| compound | symmetry | case | theory | remark | result | lab value |
|---|---|---|---|---|---|---|
| NbPt2Se3Te3 | P3m1, No. 156 | - | PET-OMat-S (machine-learned potential) | doubtful: it includes the strain energy of another functional's geometry | formation energy from the elements -0.39 eV per atom | - |
| MnCo2Sn3 | Cmmm, No. 65 | - | PET-OMat-S (machine-learned potential) | - | average volume per atom 18.1 Å^3/atom | - |
| Cs2SnZn2Te4 | C2/m, No. 12 | - | DFT (r2SCAN) | - | formation energy from the elements -0.77 eV per atom | - |
| ordered Ba0.25Sr0.75C2 | C2, No. 5 | - | PET-OMat-S (machine-learned potential) | - | formation energy from the elements -0.04 eV per atom | - |
| Al2AsSb | R3m | -0.5% uniaxial strain along [11-20] | DFT-PBEsol | - | E_strained − E_unstrained 0.189 meV atom⁻¹; uniaxial stress (tension positive) -0.441 GPa | - |
| MgS2O6 | R3, No. 146 | - | HSE06+D3(BJ) | - | formation energy from the elements -1.66 eV per atom | - |
| ordered Mg0.4Cd0.6Te | R-3m, No. 166 | - | OFR2 | - | average volume per atom 26.6 Å^3/atom | - |
| Bi3InS6 | R3m, No. 160 | - | rVV10 | - | effective mass of electrons 0.21 mₑ | - |
| ordered Mg0.5Cd0.25Zn0.25Te | P-4m2, No. 115 | ε_biax = +1% in the (110) plane | LDA+U | - | lowest zone-centre optic mode frequency (negative when imaginary) 32.38 cm⁻¹; average ε∞ 7.116; static refractive index n(0) averaged over directions 2.667 | - |
| ordered Ta0.75Nb0.25AsS | Pm, No. 6 | - | hybrid DFT (HSE06) | - | electronic density of states near the Fermi level (within about 0.4 eV) 0.445 states/eV per atom | - |
| Ag2Al2SO3 | Pc, No. 7 | - | hybrid DFT (HSE06) | - | Γ-point frequency of the computational cell's topmost phonon branch 901.1 cm⁻¹; mixing energy relative to AgAlO2 and AgAlS2 in the Pna21 structure -4.133 meV atom⁻¹ | - |
| Pt5Au4 | I4/mmm, No. 139 | - | DFT (LDA) | - | electronic density of states near the Fermi level (within about 0.4 eV) 0.945 states/eV per atom | - |
| orthorhombic LaYO3 | Pnma | - | DFT-PBEsol | - | average volume per atom 15.0 Å^3/atom | - |
| NbAgGa2 | P4/mmm, No. 123 | - | hybrid DFT (HSE06) | - | average volume per atom 16.2 Å^3/atom | - |
| Al3As2Bi | Imm2 | - | DFT-PBEsol | - | transverse sound velocity vt of the polycrystalline aggregate 2.632 km/s; Debye temperature from elastic constants 296.2 K | - |
| In4SbN3 | Pm-3m | - | HISS | - | theoretical VBM–CBM gap 0.00 eV | - |
| BaIrF6 | R-3m, No. 166 | - | LDA+SOC | - | largest atomic spin magnetic moment 0.358 Bohr magnetons; maximum on-site orbital magnetic moment (absolute value) 0.545 Bohr magnetons | - |
| ordered WVGe1.5Si2.5 | P4mm, No. 99 | - | DFT-PBEsol | - | lowest zone-centre optic mode frequency (negative when imaginary) 140.4 cm⁻¹; phonon-limited basal-plane resistivity at 300 K 13.61 μΩ·cm; phonon resistivity ρph parallel to c at T = 300 K 34.54 μΩ·cm; λe-ph 0.186; conduction-electron mean free path at 300 K 11.52 nm | - |
| Ti2CuAs4 | P-4m2 | - | DFT-PBEsol | - | bulk modulus K 116 GPa | - |
| ordered CaHf0.5Zr0.5SbP | P2/m, No. 10 | - | hybrid DFT (HSE06) | - | theoretical VBM–CBM gap 0.00 eV | - |
| A15 V3Ge | - | - | HSEsol | - | average volume per atom 12.8 Å^3/atom | volume 13.65 Å³/atom (diffraction) |
| In2Ga4N4SbAs | C2 | - | DFT (r2SCAN) | - | average volume per atom 18.8 Å^3/atom | - |
| Hf3Ru2Co | P4/mmm | - | PBEsol+DMFT | - | long-time d-shell moment in the paramagnet (maximum over sites) 0.428 Bohr magnetons; highest instantaneous on-site magnetic moment of the d electrons 1.488 Bohr magnetons; quasiparticle mass enhancement 1.404 | - |
| MgAl2Se4 | I422 | - | hybrid DFT (HSE06) | - | theoretical VBM–CBM gap 1.22 eV | - |
| Zr3ZnGa3Ge2 | P-62m | - | rSCAN | - | electronic density of states near the Fermi level (within about 0.2 eV) 0.508 states/eV per atom | - |
| Sr2NiGe | R3m, No. 160 | - | DFT-PBEsol | - | product of resistivity and electron mean free path, averaged over directions 26.65 10⁻¹⁶ Ω m²; basal-plane ρλ 19.60 10⁻¹⁶ Ω m²; product of resistivity and electron mean free path along the c direction 95.13 10⁻¹⁶ Ω m²; VRH Poisson's ratio 0.315 | - |
| TiCuZnAl | Pmmm, No. 47 | - | DFT (r2SCAN) | - | unit cell dimension a 3.776 Å; unit cell dimension b 3.875 Å; unit-cell parameter c 3.890 Å; theoretical density 5.945 g/cc; average nearest-neighbour interatomic distance 2.705 Å | - |
| Mg2BeZnS4 | R3m, No. 160 | - | hybrid DFT (HSE06) | - | theoretical VBM–CBM gap 4.07 eV | - |
| FePdPt2 | P4/mmm, No. 123 | uniaxial ε_[110] = +1.5%, ε⊥ = 0 | DFT (LDA) | - | magnetic moment 1.05 μB/atom | - |
| AuSn | R-3m | - | MS1 | - | electronic density of states near the Fermi level (within about 0.2 eV) 0.414 states/eV per atom; average electron speed at the Fermi level 13.96 10⁵ m/s; ΔE relative to P63/mmc 80.11 meV atom⁻¹ | - |
| Pb4S2SeTe | P4mm | - | v2-sregTM | - | theoretical minimum direct band gap 0.679 eV | - |
| Ba4PIBr4 | Cm | - | DFT (r2SCAN) | - | Γ-point frequency of the computational cell's topmost phonon branch 201.4 cm⁻¹ | - |